Calculated properties

| Crystal | Symmetry | Theory | Calculated band gap [eV] | experiment |
|---|---|---|---|---|
| perovskite GaYO$_3$ | Pnma | HSE06 hybrid DFT | 5.8 | - |
| V$_3$K$_2$O$_8$ | P2$_1$2$_1$2 | HSE06 hybrid DFT | 2.9 | V3K2O8 (P4bm): optical gap 0.5 eV (in the basal plane, ab-plane reflectance with Kramers-Kronig analysis) |